{"compound": "Fe2SiO4", "space_group": "Pnma", "method": "PBE0", "remark": "in its own antiferromagnetic order", "magnetic moment [μB per atom]": 0.00}
{"compound": "B2 TiNi", "space_group": "Pm-3m", "method": "OFR2", "magnetic moment [μB per atom]": 0.00}
{"compound": "TiOBr", "space_group": "Pmmn", "method": "DFT (PBE)", "remark": "it relaxed far from the starting structure", "magnetic moment [μB per atom]": 0.00}
{"compound": "zircon-type VEuO4", "method": "vdW-DF2", "magnetic moment [μB per atom]": 1.00}
{"compound": "L12 Rh3Hf", "method": "HSEsol", "magnetic moment [μB per atom]": 0.00}
{"compound": "A15 Ti3Ir", "space_group": "Pm-3n", "method": "DFT (PBEsol)", "magnetic moment [μB per atom]": 0.00}
{"compound": "hexagonal GaPtMn", "space_group": "P63/mmc, No. 194", "method": "RPBE", "remark": "in its own antiferromagnetic order", "magnetic moment [μB per atom]": 0.00, "measured": "saturation moment per atom = 1.05 μB (Ni2In type, powder, magnetometry)"}
{"compound": "half-Heusler SnIrMn", "method": "r2SCAN+D3", "remark": "in its own antiferromagnetic order", "magnetic moment [μB per atom]": 0.00}